{"compound": "ordered W₀.₅Mo₀.₅O₃", "space_group": "P4mm", "system": "N at the O position (next to 1 W), sublattice concentration 1/24", "method": "GGA-PBEsol", "net spin moment of the cell [μB]": 1, "largest spin moment on one atom [μB]": 0.362}
{"compound": "zinc tin nitride ZnSnN₂", "space_group": "R3m", "system": "(112̄0) surface plane, 3.4 Å thick layer", "method": "GGA-PBE", "surface energy [J/m²]": 0.94}
{"compound": "ordered Hf₀.₅Ti₀.₅B(100)", "space_group": "Pmn2₁", "system": "4.7 Å thick layer", "method": "PET-OMat-S (machine-learned potential)", "surface energy [J/m²]": 2.78}
{"compound": "AuAg3", "space_group": "P63/mmc", "method": "GGA-PBEsol", "lattice constant a [Å]": 5.736, "lattice constant c [Å]": 4.700, "density [g/cm³]": 12.91, "mean distance to the nearest neighbour [Å]": 2.866, "shortest distance between two atoms [Å]": 2.866}
{"compound": "ordered Mg₀.₅Zn₀.₅O(101̄0)", "space_group": "R3̄m", "system": "5.3 Å thick layer", "experiment": "Mg0.5Zn0.5O (alloy, P63mc): band gap 4.5 eV (film)", "method": "GGA-PBE", "calculated smallest direct gap [eV]": 1.083}
{"compound": "In₄BAs₂Sb₃", "space_group": "Cm", "system": "neutral vacant In site (next to 1 As and 3 Sb), 30-atom supercell", "method": "GGA-PBEsol", "density of states within about 0.4 eV of the Fermi level [states/eV per atom]": 0.234}
{"compound": "ordered Si₂.₅Ge₀.₅N₄", "space_group": "Pm", "method": "HSE06@PBE", "calculated band gap [eV]": 5.42}
{"compound": "Pb4S2SeTe", "space_group": "R3m", "system": "(11-20) surface, 8.8 Å film", "method": "PET-OMAD-S (machine-learned potential)", "surface energy [J/m²]": 0.32}
{"compound": "CaSO₄(110)", "space_group": "F4̄3m", "system": "9.1 Å thick layer", "method": "GGA-PBE", "electron affinity [eV]": 2.62}
{"compound": "InBP₂", "space_group": "R3m", "method": "GGA-PBE", "volume [Å³ per atom]": 18.5}
{"compound": "yttrium aluminum oxide YAlO₃", "space_group": "R3̄c", "system": "(112̄0) surface plane, 7.9 Å thick layer", "method": "MACE-MPA-0 (machine-learned potential)", "surface energy [J/m²]": 1.17}
{"compound": "BiSbTe₃", "system": "ultrathin sheet", "method": "r²SCAN", "calculated widest gap near the Fermi level [eV]": 1.017, "calculated gap between filled and empty levels [eV]": 1.017}
{"compound": "rubidium tin fluoride Rb₂SnF₆", "space_group": "P3̄m1", "system": "(101̄0) surface plane, 21.4 Å thick layer", "method": "GGA-PBE", "ionization energy [eV]": 7.40}
{"compound": "ordered In₀.₇₅Ga₀.₂₅P", "space_group": "Amm2", "system": "Se at the P position (next to 2 Ga and 2 In), dopant: Se, 25%", "method": "r²SCAN", "lattice constant a [Å]": 4.223, "lattice constant b [Å]": 8.241, "lattice constant c [Å]": 11.96, "mean distance from the doped site to its 4 nearest neighbours [Å]": 2.665, "change in volume per atom [%]": 6.906}
{"compound": "zirconium tin telluride ZrSnTe₄", "space_group": "P3̄m1", "system": "Bi at the Sn position, sublattice concentration 1/4", "method": "LDA", "density of states within about 0.4 eV of the Fermi level [states/eV per atom]": 0.452}
{"compound": "ordered GeTe₀.₇₅S₀.₂₅", "space_group": "Pm3̄m", "method": "MACE-MPA-0 (machine-learned potential)", "shear modulus (Hill average) [GPa]": 33.65, "Young's modulus (Hill average) [GPa]": 83.51, "highest zone-centre vibration of the computed cell [cm⁻¹]": 104.2, "Poisson's ratio (Hill average)": 0.241, "longitudinal speed of sound in a polycrystal [km/s]": 4.146, "transverse speed of sound in a polycrystal [km/s]": 2.423}
{"compound": "GaAlSbBi", "system": "(112̄0)-cut slab, approximately 9 Å thick, indexed in the unit cell of the ordered structure", "method": "PBE+D3(BJ)", "ionization energy [eV]": 4.44}
{"compound": "Zr-Sn compound Zr₁₀Sn₇", "space_group": "P3̄1m", "system": "As at the Sn position (6-fold site), sublattice concentration 1/14", "method": "GGA-PBEsol", "substitution energy [eV]": -2.47}
{"compound": "ordered InP₀.₈Sb₀.₂(100)", "space_group": "I4̄m2", "system": "8.5 Å thick layer", "method": "GGA-PBEsol", "electron affinity [eV]": 4.00}
{"compound": "ordered TiSi₀.₈₇₅Ge₀.₁₂₅", "space_group": "C2/m", "system": "neutral H interstitial, 32-atom supercell", "method": "GGA-PBE", "density of states within about 0.4 eV of the Fermi level [states/eV per atom]": 0.570}
{"compound": "TaW2MoS8", "space_group": "Pmm2", "method": "PBE+D3(BJ)", "bulk modulus [GPa]": 63}
{"compound": "cobalt germanide Co₃Ge₂", "space_group": "P6̄m2", "system": "(112̄0) surface plane, 5.8 Å thick layer", "method": "GGA-PBEsol", "density of states within about 0.2 eV of the Fermi level [states/eV per atom]": 1.109, "spin polarisation near the Fermi level [%]": -49.18, "largest spin moment on one atom [μB]": 1.074}
{"compound": "ordered Hf₀.₅Ti₀.₅Si", "space_group": "P2₁/m", "system": "Zr at the Hf position, with 12.5% zirconium and +3% equibiaxial strain parallel to (100) in the ordered crystal's frame", "method": "GGA-PBE", "density of states within about 0.4 eV of the Fermi level [states/eV per atom]": 0.409}
{"compound": "rhodium platinum oxide RhPtO₄", "space_group": "Pmmm", "method": "GGA-PBE", "density of states within about 0.4 eV of the Fermi level [states/eV per atom]": 0.578}